DFT results

A15 V₃Pd (space group Pm3̄n) by BEEF-vdW → volume per atom 14.0 Å^3/atom [observed: volume = 13.96 Å³/atom (diffraction)]
Nb₂ZnC (space group P6₃/mmc), ε_biax = +2% in the (101̄0) plane by PBEsol → volume per atom 14.6 Å^3/atom
Ga3NAs2 (space group P3m1) by LDA → volume per atom 18.4 Å^3/atom
CdInGaSe₂Te₂ (space group C2), pressurized to 2 GPa by HSE06 → volume per atom 29.7 Å^3/atom
Y₆Co₄NiPd (space group I4/mmm) by HISS → volume per atom 21.0 Å^3/atom
NiGaP (space group F4̄3m) by r2SCAN+rVV10 → volume per atom 13.8 Å^3/atom
ordered Ge₀.₂Si₀.₈ (space group I4̄m2), pressurized to 1 GPa by Tersoff (force field) → volume per atom 20.3 Å^3/atom
BiS₂ (space group P2₁) by HSE06+D3(BJ) → volume per atom 22.5 Å^3/atom
SrAlF₆ (space group Fm3̄m), ε_biax = +1.2% in the (001) plane by PBEsol → volume per atom 18.9 Å^3/atom
CrRu3 (space group Pm-3m) by SevenNet-l3i5 (machine-learned potential) → volume per atom 13.5 Å^3/atom
Ga₃Al₂N₂As₃ (space group I4̄m2) by r2SCAN → volume per atom 17.2 Å^3/atom
InSc₂Al₂N₅ (space group Imm2) by PBEsol → volume per atom 12.8 Å^3/atom
Rb₂HfBr₄I₂ (space group C2/m), [010] axis strained uniaxially by +1.2% by r2SCAN → volume per atom 38.4 Å^3/atom
La₂Pt₄ZnAg₃ (space group C222) by r2SCAN+SOC → volume per atom 20.4 Å^3/atom
Sc₄HfNbCo₆ (space group I4/mmm) by SevenNet-0 (machine-learned potential) → volume per atom 15.2 Å^3/atom
BaZnIn (space group C2/m) by r2SCAN+SOC → volume per atom 29.5 Å^3/atom